crystal; symmetry; system; measured; functional; remark; result
Mo3Cu; Pm-3n; on the lattice of Mo3Al; -; r2SCAN; doubtful: the average over energy may be far from the value at the Fermi level itself, and can even change the other way; average DOS within approximately ±0.2 eV of the Fermi level 0.761 states/eV per atom
TaNbInC; P-6m2; -; -; rev-vdW-DF2; -; average DOS within approximately ±0.2 eV of the Fermi level 0.425 states/eV per atom
MnPt3; Pm-3m, #221; on the lattice of MnFe3; unstrained MnPt3 (Pm-3m): ordered moment 3.6 μB (for Mn); HSE06; -; "average DOS within approximately ±0.2 eV of the Fermi level 0.419 states/eV per atom; near-E_F spin polarization 21.94 %; highest spin moment of any atom 4.195 μ_B"
PdNi2Al; P4/mmm, #123; -1.5% uniaxial strain along [001], other dimensions held; -; LDA; -; "average DOS within approximately ±0.2 eV of the Fermi level 1.057 states/eV per atom; mean carrier speed at the Fermi energy 2.417 10⁵ m/s; near-E_F spin polarization -17.06 %; highest spin moment of any atom 0.182 μ_B"
CaZnAgSi2; I-4m2, #119; -; -; r2SCAN; -; "average DOS within approximately ±0.2 eV of the Fermi level 0.184 states/eV per atom; directionally averaged bare plasma frequency 4.860 eV; free-carrier plasma energy in the ab plane 4.992 eV; Drude plasma frequency for light polarized along c 4.584 eV; bulk resistivity × MFP, directional mean 20.33 10⁻¹⁶ Ω m²; in-plane ρλ product 20.24 10⁻¹⁶ Ω m²"
ScGe2; Cmcm, #63; -; -; optB86b-vdW; -; average DOS within approximately ±0.2 eV of the Fermi level 0.416 states/eV per atom
Rh2Ni2Mg3In; Fmmm; +3% biaxial strain in the (100) plane; -; optB88-vdW; -; "average DOS within approximately ±0.2 eV of the Fermi level 0.324 states/eV per atom; energy relative to the unstrained structure 13.05 meV/atom; average in-plane stress (tensile positive) 4.424 GPa"
Ti3Mg2; R-3m, #166; -1.6% biaxial strain in the (0001) plane; -; WC; -; "average DOS within approximately ±0.2 eV of the Fermi level 1.283 states/eV per atom; near-E_F spin polarization 2.71 %; highest spin moment of any atom 0.719 μ_B"
Ti2MoSb; P4/mmm, #123; -; -; MS-PBEl; -; "average DOS within approximately ±0.2 eV of the Fermi level 0.752 states/eV per atom; mean carrier speed at the Fermi energy 3.402 10⁵ m/s"
D019 YMg3; -; -; -; N12-SX; -; average DOS within approximately ±0.2 eV of the Fermi level 0.575 states/eV per atom
RuRh3Pt4; P4/mmm, #123; on the lattice of RuRh3Al4; -; revTPSS; -; average DOS within approximately ±0.2 eV of the Fermi level 1.236 states/eV per atom
AlB2-type CrB2; P6/mmm, #191; +2.25% biaxial strain in the (11-20) plane; unstrained CrB2 (hexagonal C32 (AlB2-type), P6/mmm): ordered moment 0.5 μB (single crystal, for Cr, neutron scattering); HSE06; -; "average DOS within approximately ±0.2 eV of the Fermi level 0.177 states/eV per atom; near-E_F spin polarization 3.14 %; highest spin moment of any atom 2.534 μ_B; energy relative to the unstrained structure 14.13 meV/atom; average in-plane stress (tensile positive) 12.23 GPa"
Mn2B2Si; Cmmm; -2.4% biaxial strain in the (001) plane; -; WC; -; average DOS within approximately ±0.2 eV of the Fermi level 0.566 states/eV per atom
SnVSe2Te2; P3m1; -; -; LDA; -; "average DOS within approximately ±0.2 eV of the Fermi level 0.618 states/eV per atom; near-E_F spin polarization -17.77 %; highest spin moment of any atom 0.719 μ_B"
Rh3NiGa2; P-3m1, #164; -; -; vdW-DF-cx; -; "average DOS within approximately ±0.2 eV of the Fermi level 0.971 states/eV per atom; near-E_F spin polarization -27.79 %; highest spin moment of any atom 0.482 μ_B"
BaAlAgGe2; I-4m2, #119; on the lattice of BaMgAgGe2; -; r2SCAN+D3(BJ); -; average DOS within approximately ±0.2 eV of the Fermi level 0.352 states/eV per atom